CuMoO4-III (P-1), Co substituting for Cu, 1 in 4 | HISS (remark: not the ground state; doubtful) | computed widest gap near the Fermi level 3.076 eV
rutile MgF2 (P42/mnm), under -1% of biaxial strain in the (001) plane | DFT (LDA) | computed widest gap near the Fermi level 6.830 eV | computed gap between filled and empty levels 6.830 eV; vs measured: unstrained MgF2 (P42/mnm): optical gap = 11.8 eV (single crystal)
monoclinic ordered In₀.₂₅Al₀.₇₅P₀.₂₅As₀.₇₅ (Pm, monoclinic), neutral V_As defect (site 1 of 6), cell size N_atoms = 32 | DFT-r2SCAN | computed widest gap near the Fermi level 0.548 eV | computed gap between filled and empty levels 0.000 eV
trigonal strontium magnesium copper arsenide Sr₃Mg₂Cu₂As₄ (P3̄m1, trigonal) | DFT-HSE06 | computed widest gap near the Fermi level 1.094 eV | computed gap between filled and empty levels 1.094 eV
trigonal Ga₆P₅Sb (P3m1, trigonal) | r2SCAN0 | computed widest gap near the Fermi level 1.224 eV | computed gap between filled and empty levels 1.224 eV
monoclinic strontium phosphide SrP₄ (P2₁/c, monoclinic) | DSH | computed widest gap near the Fermi level 1.010 eV | computed gap between filled and empty levels 1.010 eV
Rb2LiAs (Cmcm), Cd substituting for Li, 1 in 8 | DFT-HSE06 | computed widest gap near the Fermi level 1.017 eV | computed gap between filled and empty levels 0.000 eV
monoclinic calcium yttrium silver sulfide CaYAgS₃ (C2/m, monoclinic), Bi_S defect (next to 4 Ag and 2 Y), 1/18 substitution | DFT-HSE06 | computed widest gap near the Fermi level 0.655 eV | computed gap between filled and empty levels 0.000 eV
orthorhombic Ta₂O₅ (tantalum(V) oxide) (Cmcm, orthorhombic), neutral V_Ta defect, cell size N_atoms = 42 | DFT-HSE06 (remark: doubtful) | computed widest gap near the Fermi level 2.228 eV; vs measured: undoped Ta2O5 (Amm2): band gap = 4.0 eV (powder, diffuse reflectance)
monoclinic BeP₂ (beryllium diphosphide) (C2/c, monoclinic), Co_P defect (site 1 of 5), 1/48 substitution | DFT-HSE06 (remark: doubtful: the step to a band edge, which was taken from another method's bands, may not hold here) | computed widest gap near the Fermi level 1.442 eV | computed gap between filled and empty levels 1.442 eV
rhombohedral GaS (gallium(II) sulfide) (R3̄m, rhombohedral) | HSE06+D3 | computed widest gap near the Fermi level 2.586 eV | computed gap between filled and empty levels 2.586 eV; vs measured: GaS (3-layer polytype, R-3m): band gap = 2.55 eV (film, room-temperature photoluminescence)
tetragonal ordered AlP₀.₅As₀.₂₅Sb₀.₂₅ (I4̄, tetragonal) | DD-RSH-CAM | computed widest gap near the Fermi level 1.821 eV | computed gap between filled and empty levels 1.821 eV
rhombohedral ordered In₀.₂Al₀.₈As₀.₈Sb₀.₂ (R3m, rhombohedral) | SCAN0 | computed widest gap near the Fermi level 2.141 eV | computed gap between filled and empty levels 2.141 eV
monoclinic tin silicide SnSi₆ (Cm, monoclinic), neutral Si_Sn defect (site 1 of 2), cell size N_atoms = 42 | DFT-HSE06 | computed widest gap near the Fermi level 0.472 eV | computed gap between filled and empty levels 0.472 eV
monoclinic ordered Ga₀.₅Al₀.₅As₀.₂₅Sb₀.₇₅ (Cm, monoclinic), P_Sb defect (site 4 of 6), 1/18 substitution | HISS+SOC | computed widest gap near the Fermi level 0.433 eV | computed gap between filled and empty levels 0.433 eV
triclinic Zn₂Al₁₀Ga₃P₆As₉ (P1, triclinic), near pair | DFT-HSE06 | computed widest gap near the Fermi level 1.871 eV | computed gap between filled and empty levels 0.000 eV
CuPtF6 (P-1), Cr substituting for Pt, 1 in 6 | DFT-PBEsol (remark: doubtful: the moment doesn't fit the electron count, so bands are partly filled on this k-mesh) | computed widest gap near the Fermi level 1.045 eV | computed gap between filled and empty levels 0.029 eV
cubic beryllium cadmium sulfide BeCd₃S₄ (P4̄3m, cubic), P_S defect, 1/16 substitution | r2SCAN+D3(BJ)-ATM | computed widest gap near the Fermi level 1.790 eV | computed gap between filled and empty levels 0.000 eV
Ga2AlNP2 (Cm), neutral Ga vacancy (site 1 of 4), 36-atom cell | DFT-HSE06 | computed widest gap near the Fermi level 0.703 eV | computed gap between filled and empty levels 0.000 eV
zinc-blende gallium(III) nitride, Br_N defect, 1/16 substitution | DFT-HSE06 (remark: doubtful: the moment doesn't fit the electron count, so bands are partly filled on this k-mesh) | computed widest gap near the Fermi level 1.326 eV | computed gap between filled and empty levels 0.000 eV | net spin moment of the cell 1.5 μB | largest spin moment on one atom 0.071 μB; vs measured: undoped GaN (zincblende, F-43m): band gap = 3.3 eV (0 K, direct)
orthorhombic indium gallium phosphide In₆GaP₇ (Imm2, orthorhombic) | DFT-PBEsol | computed widest gap near the Fermi level 0.640 eV | computed gap between filled and empty levels 0.640 eV
orthorhombic Zr₃Ge₂SiN₈ (Imm2, orthorhombic) | DFT-PBEsol | computed widest gap near the Fermi level 1.074 eV | computed gap between filled and empty levels 1.074 eV
enargite-type copper thiophosphate, Bi_S defect (site 2 of 3), 1/16 substitution | LAK | computed widest gap near the Fermi level 0.567 eV | computed gap between filled and empty levels 0.000 eV
trigonal ordered In₀.₅Al₀.₅P₀.₂₅As₀.₇₅ (P3m1, trigonal), neutral P_In defect (site 2 of 2), cell size N_atoms = 32 | B1WC | computed widest gap near the Fermi level 0.548 eV | computed gap between filled and empty levels 0.548 eV